Simulation summary

Pt4RhCe2Si3 (P4/nmm, tetragonal) / DFT-r2SCAN / formation energy: -1.12 eV/atom
monoclinic potassium tetrafluoroargentate(II) / r2SCAN+rVV10 (remark: the magnetic order is undecided) / maximum local moment m_max: 0.56 μB / magnetic polarization J: 0.10 T / energy of the lowest non-ferromagnetic order relative to the ferromagnetic state: 0.0 meV per magnetic atom
alpha-beryllium bromide / derived from diffusion Monte Carlo on cohesion (with LDA's fixed nodes, against r2SCAN+rVV10) / DMC lowering of the cohesive energy: 0.12 eV/atom
CdYCsSe3 (Cmcm, orthorhombic) / HSEsol / volume: 30.8 Å^3/atom [experiment: volume = 30.91 Å³/atom (153 K, diffraction)]
RbCl (Pm-3m) / r2SCAN+rVV10 / calculated minimum direct energy gap: 5.94 eV [experiment: RbCl (Fm-3m): band gap = 8.3 eV]
WRuLiO6 (Pbcn, orthorhombic) / HSE06+D3 / magnetization M: 0.00 Bohr magnetons per atom
Ga4PdSc (Cmcm, orthorhombic) / DFT-r2SCAN / volume: 17.1 Å^3/atom
PbPt4Gd (F-43m, cubic) / DFT-r2SCAN / maximum local moment m_max: 7.03 μB / magnetic polarization J: 0.00 T / unsigned degree of spin polarisation at EF: 0.0 % / energy of the lowest non-ferromagnetic order relative to the ferromagnetic state: -1 meV per magnetic atom
SnCoZrLi (F-43m, cubic) / DFT-PBE / formation energy: -0.49 eV/atom
CuBi2O4Br (C2/m, monoclinic), spin-restricted / r2SCAN+rVV10 / calculated E_gap: 1.02 eV
AuLaI (P-3m1, trigonal) / vdW-DF-cx / calculated E_gap: 0.00 eV
CrRb3I5Cl (Amm2, orthorhombic) / r2SCAN+rVV10 / calculated E_gap: 0.98 eV